Simulation summary

We ran DFT-r2SCAN on cubic AgTi2S4 (Fd-3m) and found that its site magnetic moment (max.) is 0.39 μB, its μ_0M is 0.08 T, its magnitude of the spin polarisation P at the Fermi energy is 71 % and its energy advantage of parallel spin alignment over the best alternative arrangement is 13 meV per magnetic atom.

When hexagonal ordered W0.75Mo0.25C (P-6m2) is calculated with DFT-r2SCAN, the ρ is 13.88 g/cm^3, the E_hull (compound itself excluded from the hull) is 1 meV/atom, the atomization energy per atom is 7.67 eV atom⁻¹ and the DOS at E_F is 0.16 per eV per atom.

We ran DFT-r2SCAN on monoclinic CeY3S6 (P2_1/m) and found that its atomic volume is 23.9 Å^3/atom.

We ran an optimally tuned hybrid (PBE-based) on orthorhombic Rb2TeS2 (Imm2) and found that its tuned fraction of short-range exact exchange is 31.0 % and its position variance ⟨r²⟩ − ⟨r⟩² of the tuning Wannier function is 4.37 Å².

When tetragonal Pt6TlGe (I-42m) is calculated with DFT-r2SCAN, the formation energy from the elements is -0.15 eV atom⁻¹.

When tetragonal Te (I4/mmm) is calculated with DFT-PBE, the atomic volume is 32.2 Å^3/atom. When Te (P3221) is measured, the volume is 33.77 Å³/atom (diffraction).

When SrMn2P2 (P-3m1) is calculated with r2SCAN+rVV10, the site magnetic moment (max.) is 3.85 μB, the μ_0M is 0.00 T and the energy advantage of parallel spin alignment over the best alternative arrangement is -388 meV per magnetic atom.

We ran r2SCAN+D4 on 1T-HfTe2 (P-3m1) and found that its atomic volume is 31.5 Å^3/atom.

When SrRh2H7 (I4/mmm) (no spin) is calculated with DFT-r2SCAN, the atomic volume is 10.1 Å^3/atom.

We ran DFT-r2SCAN on cubic MgCuP (P2_13) (spin-paired calculation) and found that its formation energy from the elements is -0.45 eV atom⁻¹.

When Mn2NiPd (I4/mmm) is calculated with DFT-r2SCAN, the atomic volume is 13.3 Å^3/atom.

When tetragonal YOsBe (P4/nmm) (spin-paired calculation) is calculated with DFT-PBE, the ρ is 8.78 g/cm^3, the atomization energy per atom is 5.62 eV atom⁻¹ and the DOS at E_F is 0.57 per eV per atom.

We ran DFT-r2SCAN on Zr2V3Mn (R-3m) and found that its atomic volume is 16.7 Å^3/atom.

When alpha-CdSO4 (Pmn2_1) is calculated with DFT-r2SCAN, the atomic volume is 12.2 Å^3/atom. As measured, it has a volume of 12.12 Å³/atom (diffraction).

When Li2NbSe2Br (P-6m2) is calculated with HSE06+D3, the calculated direct band gap is 1.66 eV and the ρ is 5.60 g/cm^3.

We ran DFT-PBE on RbCrO2 (R-3m) and found that its incompressibility is 109 GPa.